DFT results

| Compound | Space group | Case | Theory | Remark | Result | experiment |
|---|---|---|---|---|---|---|
| CdZnW2O8 | P2, monoclinic | - | CHGNet 0.3.0 (machine-learned potential) | - | volume 12 Å³/atom | - |
| bixbyite indium sesquioxide | Ia-3, cubic | - | DFT-PBE | - | unit-cell edge length a 10.30 Å; mass per unit volume 6.754 g/cc; mean nearest-neighbour (NN) spacing 2.170 Å | a = 10.118 Å (bulk), density = 7.179 g/cm³ (D5_3) |
| Pb2STe | R-3m, rhombohedral | - | DFT-PBE | - | volume 31 Å³/atom | - |
| ReSSe | P3m1, trigonal | on the lattice of WSSe | PBE+D3(BJ) | - | mean nearest-neighbour (NN) spacing 2.450 Å; average distance from the Re site to its 6 nearest neighbors 2.470 Å | - |
| Sc5AlN6 | C2/m, monoclinic | - | PBE0+D3(BJ)-ATM | - | calculated minimum direct energy gap 2.386 eV | - |
| KNaSe | P4/nmm, tetragonal | - | DFT-r2SCAN | - | min. optical phonon freq. at Γ (imag. as negative) 86.62 1/cm | - |
| PtTe | R-3m, rhombohedral | - | DFT (LDA) | - | density of states N(E) averaged over approximately E_F ± 0.2 eV 0.481 states/eV per atom; average electron speed at the Fermi level 8.210 10⁵ m/s | - |
| 3C-silicon carbide | F-43m, cubic | -1.5% uniaxial strain along [001], other dimensions held | MEAM (force field) | without LO-TO splitting | maximum zone-center phonon frequency (no LO-TO splitting) 1158 1/cm | unstrained SiC (3C (zinc blende), F-43m): highest zone-centre phonon = 797.5 cm⁻¹ (292 K, FTIR reflectance) |
| Ba4MgCdSn2 | R-3m, rhombohedral | - | SevenNet-0 (machine-learned potential) | - | C44 6.10 GPa | - |
| C40 VSi2 | P6422 | - | DFT-PBEsol | - | volume 12 Å³/atom | volume = 12.82 Å³/atom (diffraction) |
| β′-NbRu | - | - | WC | - | density of states N(E) averaged over approximately E_F ± 0.2 eV 1.157 states/eV per atom; average electron speed at the Fermi level 4.677 10⁵ m/s | - |
| ScCu3Se3 | R-3, rhombohedral | at 5 GPa | PET-OMat-S+D3(BJ) (machine-learned potential) | - | volume 17 Å³/atom | - |
| Mn2Te3 | R-3c | +1.6% biaxial strain in the (0001) plane | DFT-PBEsol | - | volume 22 Å³/atom | - |
| ZrNbO4 | P4/mmm, tetragonal | - | DFT-PBEsol | - | density of states N(E) averaged over approximately E_F ± 0.2 eV 0.715 states/eV per atom | - |
| GeSi3 | R-3m, rhombohedral | - | DFT-r2SCAN | - | density of states N(E) averaged over approximately E_F ± 0.2 eV 0.421 states/eV per atom; average electron speed at the Fermi level 8.815 10⁵ m/s | - |
| tricobalt boride | P-3m1, trigonal | - | DFT-PBE | - | ρ_0λ averaged over transport directions 6.094 10⁻¹⁶ Ω m²; ρ_0λ within the basal plane 5.652 10⁻¹⁶ Ω m²; product of resistivity and electron mean free path along the c direction 7.226 10⁻¹⁶ Ω m² | - |